DFT results

## tetragonal CuIn₂AsS₂ (I4̄m2, no. 119), selenium at the sulfur position, 1 in 10
r2SCAN results
lattice parameter a: 4.110 Å
c-axis lattice parameter: 16.89 Å
doped-site bond distance d_avg, averaged over the 4 nearest neighbours: 2.556 Å
relative change in volume per atom: 0.953 %

## Sr8N4O (F-43m), (001) surface, 5.4 Å film
vdW-DF-cx results
calculated bandgap energy: 0.00 eV

## trigonal Cd₂ZnSSe₂ (P3m1, no. 156), (112̄0) surface, 6.2 Å film
HSE06 results
surface formation energy: 0.36 J/m2

## monoclinic YHOSe (P2₁/m, no. 11)
SevenNet-0 (machine-learned potential) results
E_f: -2.02 eV atom⁻¹

## rhombohedral MgNi₂Cu₃ (R3̄m, no. 166), (0001) surface, 12.5 Å film
PBEsol results
work function Φ: 4.22 eV

## InGaAl2B2Sb6 (C2)
PET-OMAD-S (machine-learned potential) results
longitudinal wave velocity of the polycrystalline aggregate: 4.290 km s⁻¹
vt (polycrystal): 2.317 km s⁻¹
elastic Debye temperature θD: 260.9 K

## tetragonal SnSi₅C₆ (P4̄m2, no. 115), bismuth at the tin position, 1 in 4
r2SCAN+SOC results
calculated maximum gap around the Fermi energy: 1.343 eV
calculated energy separation between the highest filled and lowest empty states: 0.000 eV

## orthorhombic MnNi₅ (Cmmm, no. 65), (0 1 0) surface, 10.5 Å film
HSE06 results
net spin moment: 1.37 μ_B/atom

## Hf5Ru4Zn (P4/mmm)
optB88-vdW results
electronic density of states near the Fermi level (within about 0.4 eV): 0.345 states/eV per atom

## D022 TiAl₃ (I4/mmm, no. 139), gold at the titanium position, 1 in 9
PBEsol results
substitutional energy: 1.43 eV

## Mg5P8 (C2/m)
r2SCAN results
lattice parameter a: 6.419 Å
unit-cell parameter b: 11.11 Å
c-axis lattice parameter: 7.028 Å

## trigonal NbB₂ (P3̄m1, no. 164), silicon at the niobium position, 1 in 18
HSE06 results
electronic density of states near the Fermi level (within about 0.4 eV): 0.275 states/eV per atom

## Nb3In (Pm-3n), Zr substituting for In, 1 in 8
r2SCAN results
remark: doubtful
substitutional energy: 0.01 eV

## orthorhombic Cs₂LiAgBrCl₃ (Pmm2, no. 25)
MACE-MPA-0 (machine-learned potential) results
ω_max(Γ) of the simulation cell: 376.8 cm^-1

## trigonal HfZrTiTe₆ (P3m1, no. 156), bismuth at the hafnium position, 1 in 4
r2SCAN+D3(BJ) results
lattice parameter a: 3.958 Å
c-axis lattice parameter: 19.90 Å
doped-site bond distance d_avg, averaged over the 6 nearest neighbours: 3.021 Å
relative change in volume per atom: 2.069 %

## W2MoS6 (Cm), sheet, 2 layers
r2SCAN+D3(BJ) results
remark: doubtful
EA: 4.17 eV

## BeGeSb2 (I-42d), Si substituting for Ge, 1 in 10
r2SCAN results
lattice parameter a: 5.863 Å
c-axis lattice parameter: 11.78 Å
doped-site bond distance d_avg, averaged over the 4 nearest neighbours: 2.599 Å
relative change in volume per atom: -0.319 %

## MgZn3O4 (Cmmm), Cd substituting for Zn (site 2 of 2), 1 in 12
GW (G₀W₀@r2SCAN) results
calculated maximum gap around the Fermi energy: 3.008 eV
calculated energy separation between the highest filled and lowest empty states: 3.008 eV
measured: MgZn3O4 (alloy, P63mc): band gap 3.83 eV (film, optical absorption)

## orthorhombic BaRu₂O₆ (Pbam, no. 55), (1 0 0) surface, 9.0 Å film
r2SCAN+D3(BJ)-ATM results
surface formation energy: 1.00 J/m2

## hexagonal Sc₃Ir₂CoSn₃ (P6̄2m, no. 189), neutral tin-on-iridium antisite, 27-atom cell
r2SCAN results
mean radial displacement of the defect's first coordination shell (positive outward): 0.160 Å
maximum host-atom displacement: 0.203 Å

## tetragonal CaCo₄As₂ (P4₂/mnm, no. 136)
HSE06 results
remark: doubtful: the cells may be in different spin or electronic states, so their differences needn't come from the stated change
net spin moment: 1.02 μ_B/atom

## orthorhombic RhPt₂B (Pmmn, no. 59)
r2SCAN results
lattice parameter a: 2.794 Å
unit-cell parameter b: 7.782 Å
c-axis lattice parameter: 4.808 Å
theoretical density: 16.01 g/cm3
average nearest-neighbor distance ⟨dNN⟩: 2.130 Å
minimum interatomic distance: 2.085 Å

## cubic MgRuIrSn (F4̄3m, no. 216)
HSE06 results
calculated bandgap energy: 0.00 eV

## UPb2TeO8 (P21/c), (001) surface, 11.9 Å film
LDA+U results
E_vac − E_VBM: 6.14 eV

## HfTa6Mo2 (C2/m)
rev-vdW-DF2 results
remark: doubtful: it includes the strain energy of another functional's geometry
E_f: -0.09 eV atom⁻¹

## Ca2Pd4SnGe3 (P-4m2), Si substituting for Ge (4-fold site), 1 in 12
optB88-vdW results
electronic density of states near the Fermi level (within about 0.4 eV): 0.494 states/eV per atom

## triclinic Cs₂ThH₂S₄ (P1̄, no. 2)
optPBE-vdW results
remark: doubtful
me*: 0.89 m₀

## HfZrSe2Te2 (Pm), sheet, 4 layers
HSE06+D3(BJ) results
remark: doubtful: this k-mesh is coarse for a metal
EA: 4.90 eV

## orthorhombic Zr₃CoGe₂ (Pnma, no. 62), (0 0 1) surface, 5.2 Å film
PET-OMat-S (machine-learned potential) results
surface formation energy: 1.50 J/m2

## orthorhombic In₂Ga₃AlAs₆ (Pmm2, no. 25), selenium at the arsenic position (site 4 of 4), 1 in 12
PET-OMat-S+D3(BJ) (machine-learned potential) results
substitutional energy: -0.29 eV

## orthorhombic IrPtSi₄ (Fddd, no. 70)
BLYP results
electronic density of states near the Fermi level (within about 0.4 eV): 0.216 states/eV per atom

## tetragonal ZrMn₂B₂ (I4/mmm, no. 139), (1 0 0) surface, 10.1 Å film
PBEsol results
surface formation energy: 3.19 J/m2